Simulation summary

crystal; space group; case; method; atomic volume [Å³/atom]; measured
BiScSe2Te; #160; -; PET-OMat-S+D3(BJ) (machine-learned potential); 26.9; -
SnCdCu2O4; #149; biaxially strained by +2% in the (10-10) plane; MACE-MPA-0 (machine-learned potential); 14.8; -
NbTaO5; #8; -; r2SCAN; 17.3; -
SnPb3Te4; #123; -; r2SCAN; 34.3; -
Pd15Cr5C; #123; -; PBE; 14.8; -
Cd4TeS3; #215; +1.6% uniaxial strain parallel to [111]; LDA; 26.6; -
SnNiAg2; #225; under 3 GPa pressure; r²SCAN+rVV10; 16.1; -
CoMo2; #225; under 5 GPa pressure; PBE; 15.4; -
Sr2AlBiO6; Fm-3m; at 6 GPa; PET-MAD-S 1.6 (machine-learned potential); 12.1; -
paraelectric LiNbO3; R-3c; at 9 GPa; PBEsol; 10.1; LiNbO3 (R-3c) at ambient pressure: volume 10.29 Å³/atom (diffraction)
perovskite-type Sc3BIn; -; -; PBEsol; 19.9; volume 18.96 Å³/atom (diffraction)
GaAl7As4Sb4; Cm; +1.5% biaxial strain in the (100) plane; PET-MAD-S 1.6 (machine-learned potential); 26.7; -
B2 ScMg; #221; -; PET-OMat-S (machine-learned potential); 23.3; -
InGaAs2; P3m1; -; PBE; 26.7; -
NdKTe2; #166; -; PBEsol; 36.3; volume 36.97 Å³/atom (diffraction)
WTaO4; #65; -; PET-OMAD-S (machine-learned potential); 11.3; -